Formula, Space group, System, Method, "Computed direct gap Eg,dir [eV]", experimental value
InGaZnO4, R3m, "-3.6% uniaxial strain along [0001], other dimensions held", LAK, 2.168, "unstrained InGaZnO4 (R-3m): band gap 3.27 eV (powder, optical gap)"